hafnium nitride bromide in Pmmn, pressurized to 6 GPa by optB88-vdW => mean atomic volume 19.0 Å³ per atom; vs measured: HfNBr (Pmmn) at ambient pressure: volume = 21.12 Å³/atom (diffraction)
H2CdSnO4 in Pm by HSE06@PBE => calculated lowest direct bandgap 2.764 eV
vanadium disulfide in P-3m1, in the unit cell of SnS2 by PBE+D3(BJ) => net magnetization 0.34 Bohr magnetons per atom
ZrO2 in Pca21, -1.2% biaxial strain in the (100) plane by DFT-PBE => direction-averaged hole mass mh (harmonic mean) 2.061 mₑ, energy difference ΔE with respect to the unstrained lattice 4.341 meV/atom, average in-plane stress (σxx + σyy)/2 (tensile > 0) -4.875 GPa
BaMnSb2 in I4/mmm by DFT-PBEsol (remark: not the ground state; doubtful) => DOS within ~0.2 eV of EF 0.788 states/eV per atom
NaNbS2 in P6_3/mmc, -0.75% isotropic strain within the (0001) plane by HSE06@PBE => calculated bandgap energy 1.03 eV
Mg5Zn2O7 in C2/m, +4.5% uniaxial strain along [010] by rigid-ion Morse (force field) => mean atomic volume 9.6 Å³ per atom
GeHfO4 in Cmmm, -2.4% uniaxial strain along [001], other dimensions held by DFT-PBE => energy difference ΔE with respect to the unstrained lattice 9.863 meV/atom, σ (uniaxial, tension positive) -11.55 GPa
boron nitride in P-6m2 by rev-vdW-DF2 => lowest zone-center optical phonon frequency (negative if imaginary) 48.73 cm-1
HfSn2S5Se, free-standing 2D crystal, ε_biax = -1.2% in plane by WC (remark: doubtful) => ionization potential (IP) 5.98 eV
ordered Ge1.5Si1.5N4 in R3, +2.25% (0001) biaxial strain, out-of-plane dimension fixed by PBE0@PBE => calculated lowest direct bandgap 4.461 eV
TiV3O8 in Cmmm by SevenNet-0 (machine-learned potential) => mean atomic volume 10.5 Å³ per atom
chromium orthovanadate in P-42_1m by PBEsol+U => net magnetization 0.50 Bohr magnetons per atom
2H-silicon carbide by MACE-MPA-0 (machine-learned potential) => structural energy difference relative to the Imm2 form -637.2 meV/atom
magnesium iodide in R-3m, -1.5% isotropic strain within the (0001) plane by PBEsol+D3(BJ) => lowest zone-center optical phonon frequency (negative if imaginary) 70.52 cm-1
lutetium niobate in P-4m2 by DFT-PBE => calculated lowest direct bandgap 2.022 eV